First-principles data

Calculations on Li₂BiNbO₆ (lithium bismuth niobium oxide) in R3̄, rhombohedral with PBE+U yield a calculated smallest direct gap of 1.775 eV.
With MACE-MPA-0 (machine-learned potential), we obtain for ferroelectric LiNbO₃ in R3c, rhombohedral (started as Cc) a V/N of 11.2 Å3/atom. When LiNbO3 (R3c) is measured, the volume is 10.55 Å³/atom (diffraction).
Calculations on rutile SnO₂ with DFT-LDA yield a V/N of 11.9 Å3/atom. As measured, SnO2 (P42/mnm) has a volume of 11.91 Å³/atom (diffraction).
Calculations on Ru2Nb2CN3 in I4/mmm (at 10 GPa) with r²SCAN yield a DOS within ~0.2 eV of EF of 0.580 states/eV per atom.
Calculations on perovskite-type GdRh₃B with GGA-PBEsol yield a net magnetic moment μ of 1.40 μB/atom. In experiments on GdRh3B (Pm-3m), the saturation moment per atom is 1.384 μB (cubic perovskite, powder, in a saturating field, SQUID magnetometry).
Calculations on cinnabar (HgS) in P3221 with HSE yield a calculated smallest direct gap of 2.034 eV. In the lab, it shows a band gap of 2.0 eV (α (cinnabar, hexagonal)).
With GGA-PBEsol, we obtain for HfZrO₄ (hafnium zirconium oxide) in P4̄m2, tetragonal (+3% biaxial strain in the (100) plane, other dimensions held) a calculated band-gap energy of 4.15 eV.
With GGA-PBEsol, we obtain for InAlP2 in P-4m2 (on the lattice of GaAlP2) a K0 of 121 GPa.
With DFT-LDA, we obtain for PbSi₂C₂Sn in P3m1, trigonal a DOS within ~0.2 eV of EF of 0.301 states/eV per atom.
Calculations on AgCuMn₂Sb₂ (silver copper manganese antimonide) in P4̄m2, tetragonal (+1.5% biaxial strain in the (001) plane, other dimensions held) with GGA-PBE yield a DOS within ~0.2 eV of EF of 0.471 states/eV per atom and a largest on-site spin moment of 3.949 μB.
Calculations on Au₅PdSn₆ intermetallic in P3̄m1, trigonal with GGA-PBE yield a ΔEf of -0.25 eV per atom.
With Tersoff (force field), we obtain for GeSi₂ in Imm2, orthorhombic (at 2 GPa) (remark: without LO-TO splitting) a highest phonon wavenumber at q = 0 (without LO–TO splitting) of 530 1/cm.
With GGA-PBE, we obtain for Ag in C2/m, monoclinic a mass per unit volume of 10.05 g/cm^3, an average nearest-neighbor distance of 2.906 Å, a cell length a of 4.117 Å, a b of 4.166 Å, a length of lattice vector c of 2.906 Å and a cell angle beta (conventional cell) of 134.3 degrees. Measurements on Ag (Fm-3m) find a density of 10.5 g/cm³ (pure).
With PET-OMAD-S (machine-learned potential), we obtain for Ru₄GeSi₃ in R3, rhombohedral (+2% biaxial strain in the (0001) plane, other dimensions held) a lowest Γ-point phonon frequency excluding acoustic modes (imaginary reported as negative) of 126.8 1/cm.
With PBE+D3(BJ), we obtain for SnMoTe₄ (tin molybdenum telluride) in P2₁/m, monoclinic (at 1 GPa) a V/N of 26.3 Å3/atom.
With GGA-PBE, we obtain for GeO₂ in Pccn, orthorhombic a hole effective mass (harmonic mean over directions) of 2.954 m_e.